Simulation summary

Calculations on rhombohedral B$_4$PAs$_2$Sb [R3m] (-0.5% biaxial strain parallel to (11-20)) with GGA-PBEsol yield a volume of 14 Å³ per atom.

As measured, unstrained FeB (Pnma) has a volume of 8.23 Å³/atom (300 K, diffraction). With r²SCAN, we obtain for FeB [Cmcm] (-1.2% biaxial strain in the (001) plane) a volume of 8 Å³ per atom.

Calculations on tetragonal NbMnPt$_2$ [I4/mmm] with HSE (remark: not the ground state) yield a volume of 16 Å³ per atom.

With AM05, we obtain for orthorhombic Ba$_2$Au [Cmce] (remark: doubtful: it relaxed to a cell whose proportions differ from the given one's by over 8%) a volume of 44 Å³ per atom.

With r2SCAN0, we obtain for cubic LiBa$_4$B$_3$N$_6$ [Im-3m] a volume of 17 Å³ per atom.

With r²SCAN, we obtain for MnNiIrSn [Pmmm] a volume of 15 Å³ per atom.

Calculations on cubic Sr$_4$Ga$_6$O$_{12}$Te [I-43m] with HSE yield a volume of 19 Å³ per atom.

Calculations on rhombohedral Ag$_3$ScCl$_6$ [R-3] with r²SCAN yield a volume of 24 Å³ per atom.

With GGA-PBEsol, we obtain for La2Zr2BiPb [Imma] a volume of 29 Å³ per atom.

With SCAN0, we obtain for monoclinic CdInGaSe$_2$Te$_2$ [C2] a volume of 31 Å³ per atom.

With MACE-MPA-0 (machine-learned potential), we obtain for tetragonal La$_6$MnZnN$_2$ [I4/mmm] (+2.4% biaxial strain parallel to (110)) a volume of 25 Å³ per atom.

Calculations on ScNb2Si [P4/mmm] with BEEF-vdW yield a volume of 17 Å³ per atom.

As measured, unstrained HfGeO4 (I41/a) has a volume of 10.34 Å³/atom (diffraction). With AM05, we obtain for tetragonal HfGeO$_4$ (hafnium germanate) [I4$_1$/a] (+1.2% biaxial strain parallel to (001)) a volume of 10 Å³ per atom.

Calculations on La2CdO2 [I4/mmm] with vdW-DF-cx yield a volume of 22 Å³ per atom.

Measurements on unstrained VB2 (P6/mmm) find a volume of 7.93 Å³/atom (295 K, diffraction). Calculations on rhombohedral VB$_2$ (vanadium diboride) [R-3m] (uniaxial strain ∥ [0001]: -0.8%) with HSE yield a volume of 8 Å³ per atom.

Calculations on GaAlBAs3 [P3m1] (-1.5% biaxial strain in the (0001) plane) with SevenNet-0 (machine-learned potential) yield a volume of 20 Å³ per atom.

Calculations on monoclinic Cs$_2$Be$_2$Br$_5$Cl [Cm] with optPBE-vdW yield a volume of 33 Å³ per atom.

With HSE, we obtain for tetragonal MgZnSn$_2$As$_4$ [I-4] a volume of 27 Å³ per atom.

Calculations on Ti6SeO5 [P-62m] (+2% biaxial strain in the (10-10) plane) with r2SCAN+rVV10 yield a volume of 11 Å³ per atom.

Calculations on cubic perovskite barium metasilicate [Pm-3m] with optPBE-vdW yield a volume of 11 Å³ per atom.

With PET-OMAD-S (machine-learned potential), we obtain for rhombohedral InB$_3$As$_4$ [R3m] (under 10 GPa pressure) a volume of 15 Å³ per atom.

With DFT-LDA, we obtain for rhombohedral Ag$_3$TaSSe$_3$ [R3m] a volume of 27 Å³ per atom.

Experiment gives CaO (Fm-3m) a volume of 13.97 Å³/atom (293 K, diffraction). With r²SCAN, we obtain for CaO (calcium oxide) a volume of 14 Å³ per atom.

Calculations on orthorhombic NbMoW [Imma] with r²SCAN yield a volume of 17 Å³ per atom.

In experiments on AgInSe2 (I-42d), the volume is 27.00 Å³/atom (diffraction). Calculations on chalcopyrite silver indium selenide [I-42d] with GAM yield a volume of 31 Å³ per atom.

Measurements on unstrained YTaO4 (P2/c) find a volume of 12.25 Å³/atom (diffraction). With r2SCAN+SOC, we obtain for M'-yttrium tantalate [P2/c] (-0.5% biaxial strain parallel to (010)) a volume of 12 Å³ per atom.

Calculations on CaYAgTe3 [Cmcm] with BEEF-vdW yield a volume of 31 Å³ per atom.

Calculations on cubic Ni$_4$InSn$_7$ [P-43m] with GGA-PBEsol yield a volume of 20 Å³ per atom.

Calculations on tetragonal NiAu$_2$Zn [P4/mmm] with vdW-DF-C09 yield a volume of 15 Å³ per atom.

Calculations on tetragonal SrIr$_2$B$_2$N [I4/mmm] (under 5 GPa pressure) with HSE yield a volume of 12 Å³ per atom.

With SevenNet-0+D3(BJ) (machine-learned potential), we obtain for rhombohedral Ba$_2$CdTeO$_6$ [R-3] a volume of 15 Å³ per atom.

Calculations on hexagonal TaNiP [P6$_3$/mmc] with SCAN yield a volume of 13 Å³ per atom.